DFT results

Compound	Space group	Functional	Cell volume per atom [A^3/atom]	observed
K3O3Tm	C2/m	r2SCAN meta-GGA	20.9	-
Fe6O(PO4)4(OH)2·H2O	C2	r2SCAN+U	10.6	Fe3P2H2O10 (P21/c): volume 10.50 Å³/atom (110 K, diffraction)
K5NaP2	P-6m2	r2SCAN meta-GGA	32.7	-
F15ScV2Zr2	R3c	r2SCAN+U	16.3	-
AgOsF6	P42/mcm	r2SCAN meta-GGA	14.3	-
Rb3Fe2S4	P21/m	r2SCAN meta-GGA	28.1	-
K2CuAuBr6	P21	r2SCAN+rVV10	28.7	-
CuRhTi3	I4mm	r2SCAN meta-GGA	15.0	-
BiHgK	P-6m2	DFT-LDA	35.0	-
LuZr3C	Pm-3m	r2SCAN meta-GGA	20.5	-
Bi2CdMg2	R3m	r2SCAN meta-GGA	32.2	-
Cl2IW	Amm2	HSE06+D3	27.6	-
Li11Na4Nb5O20	I-4	HSE06 hybrid DFT	12.2	-
Ag2TeS4	C2	DFT (PBE)	31.2	-
Li2SiAs2	P212121	r2SCAN+rVV10	19.0	-
BeLiPt6	R-3	r2SCAN meta-GGA	14.4	-